DFT results

## alarsite (AlAsO4)
r²SCAN results
cell volume per atom: 13.7 Å³/atom
expt.: volume = 13.61 Å³/atom (173 K, diffraction)

## iron fluoride (FeF2) (I-42d)
r2SCAN+U results
cell volume per atom: 15.0 Å³/atom
expt.: FeF2 (P42/mnm): volume = 12.17 Å³/atom (diffraction)

## Cs2KIrO6 (Fm-3m)
r²SCAN results
cell volume per atom: 18.1 Å³/atom

## Ce2Ni2Zn intermetallic (Immm)
r²SCAN results
cell volume per atom: 18.7 Å³/atom

## zinc-blende ZnS
PBEsol results
cell volume per atom: 19.2 Å³/atom
expt.: volume = 19.09 Å³/atom (diffraction)

## strontium tungsten oxide (Sr3W2O9) (R-3c)
r2SCAN+rVV10 results
cell volume per atom: 13.1 Å³/atom

## rubidium yttrium fluoride (Rb3YF6) (I4/mmm)
r²SCAN results
cell volume per atom: 23.5 Å³/atom
expt.: volume = 20.16 Å³/atom (diffraction)

## Th3O4TeSe (I4mm)
r²SCAN results
cell volume per atom: 19.0 Å³/atom

## rutile GeO2 (P4_2/mnm), treated as non-magnetic
r²SCAN results
cell volume per atom: 9.3 Å³/atom
expt.: GeO2 (P42/mnm): volume = 9.20 Å³/atom (diffraction)

## Ta2Be2CN2 (R-3m)
r²SCAN results
cell volume per atom: 8.9 Å³/atom

## titanium silver nitride (Ti3AgN) (Cmcm)
r²SCAN results
cell volume per atom: 14.2 Å³/atom

## rubidium potassium beryllium phosphide (Rb2K2BeP2) (R-3m)
HSEsol results
cell volume per atom: 33.2 Å³/atom

## Cs2Se5 (P212121), no spin
r2SCAN+rVV10 results
cell volume per atom: 35.9 Å³/atom

## strontium magnesium arsenide (SrMg2As2) (P-3m1)
HSEsol results
cell volume per atom: 24.5 Å³/atom

## tantalum vanadium oxide (Ta7V2O9) (C2)
PBE results
cell volume per atom: 12.2 Å³/atom

## Pb2ScOsO6 (C2/m)
r2SCAN+rVV10 results
cell volume per atom: 12.9 Å³/atom

## LiNdMg2 intermetallic (Fm-3m)
r²SCAN results
cell volume per atom: 25.4 Å³/atom

## orthorhombic perovskite CdHfO3
HSE06 results
cell volume per atom: 12.5 Å³/atom

## K3TiPt4 intermetallic (I-43m)
r²SCAN results
cell volume per atom: 25.9 Å³/atom

## Li2Ni4Al3Sn intermetallic (R3m)
r²SCAN results
cell volume per atom: 12.6 Å³/atom

## MgSiF6 (R-3)
HSE06 results
cell volume per atom: 11.9 Å³/atom

## AuTl3 intermetallic (Pm-3m)
r²SCAN results
cell volume per atom: 26.6 Å³/atom

## manganese chromium fluoride (MnCrF3) (Pm-3m)
r2SCAN+U results
cell volume per atom: 14.1 Å³/atom

## Mg3Hf3Os2In2 intermetallic (P4/mmm)
r²SCAN results
cell volume per atom: 20.5 Å³/atom

## Ca6PtO8 (Fm-3m), no spin
r2SCAN+rVV10 results
cell volume per atom: 13.9 Å³/atom

## MnNiP (P-62m)
r²SCAN results
cell volume per atom: 11.8 Å³/atom

## thallium yttrium sulfide (Tl5YS4) (P2/m)
r2SCAN+rVV10 results
cell volume per atom: 28.0 Å³/atom

## lanthanum selenide (LaSe2) (P2_1/c)
r2SCAN+rVV10 results
cell volume per atom: 26.0 Å³/atom

## rubidium lutetium hafnium oxide (RbLuHfO4) (P2_1/c)
HSEsol results
cell volume per atom: 13.9 Å³/atom

## LaMgPtSn intermetallic (F-43m)
PBE results
cell volume per atom: 22.8 Å³/atom

## cobalt palladium chloride (CoPdCl6) (R-3)
r2SCAN+U results
cell volume per atom: 21.1 Å³/atom

## orthorhombic AgTaO3 (Cmcm)
HSE06 results
cell volume per atom: 12.2 Å³/atom
expt.: AgTaO3 (R3c): volume = 12.10 Å³/atom (diffraction)